Calculated properties

rhombohedral InBGaAl2N5 (R3m, No. 160) by GGA-PBEsol -> average electron effective mass 0.28 m_e
BaCaMgTeO6 (F-43m) by HSE06@PBE -> calculated minimum direct energy gap 4.161 eV
tetragonal CuSnO2 (P4mm, No. 99) by LDA -> electronic DOS in a window of about ±0.2 eV centered on the Fermi energy 0.399 states/eV per atom, Fermi velocity averaged over the Fermi surface 3.481 10⁵ m/s
orthorhombic K4Cl3Br (Pmmm, No. 47), biaxial ε_∥ = +2.4%, (010) plane by PET-MAD-S 1.6 (machine-learned potential) -> strain-induced change in total energy 3.320 meV atom⁻¹, mean in-plane stress σ_∥ (positive = tensile) 0.754 GPa
orthorhombic CsAsBr4 (Cmmm, No. 65) by r²SCAN (remark: doubtful) -> average electron effective mass 0.63 m_e
rhombohedral ScLaInAlO6 (R3, No. 146) by AM05 -> calculated energy gap 2.95 eV
3R-WS2, -1.6% [11-20] uniaxial strain by optB88-vdW -> strain-induced change in total energy 3.418 meV atom⁻¹, stress along the uniaxial loading direction (positive for tension) -3.776 GPa
GaSb (P4/mmm) by GGA-PBE -> electronic DOS in a window of about ±0.2 eV centered on the Fermi energy 0.469 states/eV per atom, Fermi velocity averaged over the Fermi surface 10.04 10⁵ m/s
monoclinic Ga6P4SbAs (Cm, No. 8) by GFN1-xTB (tight binding) -> min. optical phonon freq. at Γ (imag. as negative) 55.49 cm^-1
Bi2MnAlO6 (P4/mmm), at 8 GPa by r²SCAN (remark: doubtful) -> magnetic moment 0.37 μB/atom
orthorhombic Ba3HfTi2O9 (Pmm2, No. 25), biaxial ε_∥ = +0.8%, (001) plane by MACE-MPA-0 (machine-learned potential) -> strain-induced change in total energy 1.639 meV atom⁻¹, mean in-plane stress σ_∥ (positive = tensile) 2.328 GPa
tetragonal PbFe2SnO6 (P4/mmm, No. 123) by PET-OMat-S (machine-learned potential) -> min. optical phonon freq. at Γ (imag. as negative) -150.8 cm^-1
Li2BiSbS4 (Pmma), at 1.5 GPa by GGA-PBE -> volume 20.6 A^3/atom
rhombohedral NaSbS3 (R3c, No. 161) by GGA-PBEsol -> E_f -0.31 eV atom⁻¹
CaMgF4 (Cmcm) by GGA-PBEsol -> calculated energy gap 5.70 eV
tetragonal LiLaSb2 (P4/nmm, No. 129), biaxial ε_∥ = -0.75%, (001) plane by GGA-PBEsol -> volume 25.5 A^3/atom
rhombohedral Cu3TaTe3Se (R3m, No. 160), biaxial ε_∥ = -2.4%, (10-10) plane by GGA-PBEsol (remark: doubtful) -> mean in-plane stress σ_∥ (positive = tensile) -1.936 GPa
Sn2SSe, sheet, +1.2% uniaxial strain along a shortest lattice vector by HSE06@PBE -> calculated minimum direct energy gap 1.325 eV
tetragonal HfNbC2 (P4/mmm, No. 123), biaxial ε_∥ = +1.6%, (100) plane by GGA-PBE -> volume 12.1 A^3/atom
rhombohedral TaNb3CP3 (R3m, No. 160) by LDA -> calculated energy gap 0.00 eV
rhombohedral Li2NbBiS6 (R-3, No. 148) by GGA-PBEsol -> E_f -0.59 eV atom⁻¹
monoclinic Ga2AlBN4 (Pm, No. 6) by SevenNet-l3i5 (machine-learned potential) -> E_f -0.70 eV atom⁻¹
trigonal ScCu2GaO4 (P-3m1, No. 164) by r²SCAN -> average electron effective mass 0.50 m_e
TaNbN2 (C2/m), at 1.5 GPa by r²SCAN -> electronic DOS in a window of about ±0.2 eV centered on the Fermi energy 0.299 states/eV per atom
K2AgVS4 (Fddd) by PET-OMat-S+D3(BJ) (machine-learned potential) -> volume 24.9 A^3/atom; vs experimental value: volume = 26.18 Å³/atom (diffraction)
cubic CaSrSn2O6 (Fm-3m, No. 225) by r²SCAN -> average electron effective mass 0.24 m_e
monoclinic Sr2ZrPbO6 (C2/m, No. 12) by SevenNet-0 (machine-learned potential) -> G_Hill 57.92 GPa, Young's modulus E in the Hill approximation 150.4 GPa, Poisson's ratio from the Hill-averaged bulk and shear moduli 0.298, isotropic aggregate V_P 5.627 km/s, aggregate shear-wave velocity V_S 3.017 km/s, elastic-constant Debye temperature T_D 407.9 K
orthorhombic MgVPBr (Pmm2, No. 25) by GGA-PBEsol -> volume 24.3 A^3/atom
tetragonal Sc3InN4 (I4/mmm, No. 139) by GGA-PBEsol -> lattice constant a 4.511 Å, lattice constant c 9.057 Å, density ρ 5.509 g cm⁻³, average distance from each atom to its closest neighbor 2.226 Å, shortest bond length from N to its first coordination sphere 2.176 Å, longest N bond length in the first coordination shell 2.353 Å
In5N2Sb2As (C2) by GGA-PBEsol -> E_f 0.06 eV atom⁻¹
monoclinic Sn2HfGeP4 (Cm, No. 8) by GGA-PBEsol -> average distance from the P site to its first coordination shell 2.508 Å
YFeVO4 (P21/m) by PBE+U -> magnetic moment 0.00 μB/atom